Formula & Symmetry & Case & Functional & Remark & Result & experiment \\
\hline
AgCu$_{2}$Sn & P3m1, #156 & - & PBEsol & - & near-Fermi-level density of states (DOS, window half-width ≈ 0.4 eV) 0.322 states/eV per atom & - \\
YNbN2Se & P-6m2 & - & PBEsol & doubtful & near-Fermi-level density of states (DOS, window half-width ≈ 0.4 eV) 0.112 states/eV per atom & - \\
FeCo$_{2}$BSn & P4/mmm, #123 & - & PBEsol & - & near-Fermi-level density of states (DOS, window half-width ≈ 0.4 eV) 0.913 states/eV per atom; spin polarization near the Fermi level -21.08 %; largest single-site spin moment (m$_{max}$) 0.778 Bohr magnetons & - \\
Ru2Ni & P-3m1 & - & r2SCAN & - & near-Fermi-level density of states (DOS, window half-width ≈ 0.4 eV) 1.251 states/eV per atom & - \\
NiVPt & P4/mmm, #123 & m/n superlattice, m = 2, n = 2 & PBEsol & - & near-Fermi-level density of states (DOS, window half-width ≈ 0.4 eV) 1.188 states/eV per atom; spin polarization near the Fermi level 2.00 %; largest single-site spin moment (m$_{max}$) 0.361 Bohr magnetons & - \\
Pb$_{2}$GeSn & P3m1, #156 & - & revPBE & - & near-Fermi-level density of states (DOS, window half-width ≈ 0.4 eV) 0.271 states/eV per atom & - \\
PdBrCl & R3m, #160 & m/n superlattice, m = 1, n = 1 & vdW-DF-cx & doubtful & near-Fermi-level density of states (DOS, window half-width ≈ 0.4 eV) 1.361 states/eV per atom & - \\
hexagonal close-packed Zr & - & - & PBE & - & near-Fermi-level density of states (DOS, window half-width ≈ 0.4 eV) 1.118 states/eV per atom & - \\
L10 AgPd & P4/mmm, #123 & m/n superlattice, m = 1, n = 1 & LDA & - & near-Fermi-level density of states (DOS, window half-width ≈ 0.4 eV) 0.575 states/eV per atom; orientationally averaged unscreened plasma frequency 6.536 eV; ω$_{p}$ (basal plane) 6.725 eV; unscreened plasma frequency along c 6.140 eV; orientation-averaged ρλ product 9.661 10⁻¹⁶ Ω m²; ab-plane ρ × λ 8.704 10⁻¹⁶ Ω m² & - \\
alpha-ThSi2-type LaSi$_{2}$ & - & - & PBE & - & near-Fermi-level density of states (DOS, window half-width ≈ 0.4 eV) 0.488 states/eV per atom & - \\
TaNbN$_{2}$ & P$\bar{3}$m1, #164 & - & PBEsol & - & near-Fermi-level density of states (DOS, window half-width ≈ 0.4 eV) 0.189 states/eV per atom & - \\
Li2TaNbN2Cl2 & P-6m2 & 1 + 1 superlattice & PBEsol & doubtful & near-Fermi-level density of states (DOS, window half-width ≈ 0.4 eV) 0.430 states/eV per atom & - \\
MnFeNi2Ge2 & P-3m1 & 1 + 1 superlattice & r2SCAN & - & near-Fermi-level density of states (DOS, window half-width ≈ 0.4 eV) 0.552 states/eV per atom; spin polarization near the Fermi level -40.22 %; largest single-site spin moment (m$_{max}$) 3.640 Bohr magnetons & - \\
AgCuPdSn & Pm, #6 & - & r2SCAN & - & near-Fermi-level density of states (DOS, window half-width ≈ 0.4 eV) 0.317 states/eV per atom & - \\
W & - & - & PBEsol & - & near-Fermi-level density of states (DOS, window half-width ≈ 0.4 eV) 0.474 states/eV per atom; orientationally averaged unscreened plasma frequency 7.778 eV; orientation-averaged ρλ product 7.958 10⁻¹⁶ Ω m² & plasma energy = 6.4 eV; W (Im-3m): product of resistivity and mean free path = 10.1 10⁻¹⁶ Ω m² (film, by Fuchs' model, Fuchs-Sondheimer fit of resistivity against thickness) \\
trigonal VCrMo2N4 & P-3m1 & SL with (m, n) = (1, 1) & r2SCAN & doubtful & near-Fermi-level density of states (DOS, window half-width ≈ 0.4 eV) 0.559 states/eV per atom & - \\
PdPtGeSi & Pmc2$_{1}$, #26 & m/n superlattice, m = 1, n = 1 & TPSS & - & near-Fermi-level density of states (DOS, window half-width ≈ 0.4 eV) 0.257 states/eV per atom & - \\
NbWSe$_{2}$S$_{2}$ & P$\bar{6}$m2, #187 & m/n superlattice, m = 2, n = 2 & r2SCAN+rVV10 & doubtful & near-Fermi-level density of states (DOS, window half-width ≈ 0.4 eV) 0.400 states/eV per atom & - \\
LiAl$_{3}$ & I4/mmm, #139 & - & LDA & - & near-Fermi-level density of states (DOS, window half-width ≈ 0.4 eV) 0.333 states/eV per atom & - \\
Fe$_{6}$NiPt & P4/mmm, #123 & m/n superlattice, m = 1, n = 1 & WC & - & near-Fermi-level density of states (DOS, window half-width ≈ 0.4 eV) 1.056 states/eV per atom; spin polarization near the Fermi level -41.89 %; largest single-site spin moment (m$_{max}$) 2.696 Bohr magnetons & - \\
BiSb & P2/m & 3 + 3 superlattice & PBEsol & doubtful: differences from other cells or methods may come from unequal k-meshes, smearings or other settings & near-Fermi-level density of states (DOS, window half-width ≈ 0.4 eV) 0.206 states/eV per atom & - \\
antiperovskite ZnCCo$_{3}$ & - & - & revPBE & - & near-Fermi-level density of states (DOS, window half-width ≈ 0.4 eV) 0.911 states/eV per atom; spin polarization near the Fermi level -28.53 %; largest single-site spin moment (m$_{max}$) 0.406 Bohr magnetons & - \\
TaNbCS & Imm2, #44 & - & PBE & doubtful: the average over energy may be far from the value at the Fermi level itself, and can even change the other way & near-Fermi-level density of states (DOS, window half-width ≈ 0.4 eV) 0.180 states/eV per atom & - \\
WMoCSi & P3m1, #156 & - & PBEsol & - & near-Fermi-level density of states (DOS, window half-width ≈ 0.4 eV) 0.443 states/eV per atom & - \\